Computed values

- Sc2CoIn8 (space group P4/mmm, tetragonal): DFT (r2SCAN) magnetic moment 0.00 μB/atom
- KAgBeSiS4 (space group I-4, tetragonal): DFT (r2SCAN) formation energy -0.91 eV/atom
- Zr7SnO16 (space group P1, triclinic): DFT (r2SCAN) magnetic moment 0.00 μB/atom
- CsCo4As12 (space group Im-3): DFT (r2SCAN) largest atomic moment 0.32 μB, magnetisation 0.04 T, size of the spin polarisation at Fermi level 100 %, lead of parallel spins over the best other order 16.2 meV per magnetic atom
- PdThSe2 (space group P21/c): hybrid DFT (HSE06) calculated least direct gap 1.21 eV, calculated band gap with spin-orbit coupling 1.19 eV
- BaSc2S4 (space group Pnma, orthorhombic): DFT (r2SCAN) magnetic moment 0.00 μB/atom
- Y7Ga16Sb (space group Cm), (111) surface, another cut: DFT (r2SCAN) surface energy 1.03 J/m2
- Lu3Zr13C14 (space group Pm-3m): DFT (r2SCAN) density 7.32 g/cm³, energy above competing phases 53 meV/atom, cohesive energy 7.32 eV/atom, states at Fermi level 0.24 per eV per atom
- BaLu2Hf4S12 (space group Cmcm, orthorhombic): r2SCAN+rVV10 magnetic moment 0.00 μB/atom
- WCo2Zn (space group Fm-3m, cubic), elements: metals: DFT (r2SCAN) energy of the cheapest swap of two unlike atoms 1.03 eV
- In6Al6SbAs11 (space group P222_1, orthorhombic): hybrid DFT (HSE06) calculated band gap 1.33 eV
- BP (space group P6_3mc, hexagonal): hybrid DFT (HSE06) calculated band gap 2.04 eV [lab value: BP (F-43m): band gap 2.2 eV (powder, optical spectroscopy)]